First-principles data

1. CuAu6Al (P4/mmm): MACE-MPA-0 (machine-learned potential) volume 17 Å³ per atom
2. Co₄Fe₃Ni (P4̄m2, #115), pressure: 3 GPa: MACE-MPA-0 (machine-learned potential) volume 11 Å³ per atom
3. C₂₄H₂₈N₂O₄ (C2/c, #15): r²SCAN+rVV10 volume 9 Å³ per atom [measured: volume 9.47 Å³/atom (173 K, diffraction)]
4. CaNi₅AlGa (Cmcm, #63): PET-OMat-S (machine-learned potential) volume 13 Å³ per atom
5. NaAg2AlCl6 (R3), +0.8% biaxial strain in the (10-10) plane: PBEsol volume 22 Å³ per atom
6. Ga₃Al₂N₄As (Cm, #8): PBEsol volume 13 Å³ per atom
7. ZrCoGe (Pnma, #62), uniaxial [010] strain of +1%: PBEsol volume 15 Å³ per atom
8. delafossite AgGaO₂ (R3̄m, #166), (0001) plane strained biaxially by +1.5%: PBEsol volume 12 Å³ per atom [measured: unstrained AgGaO2 (Pna21): volume 13.59 Å³/atom (293 K, diffraction)]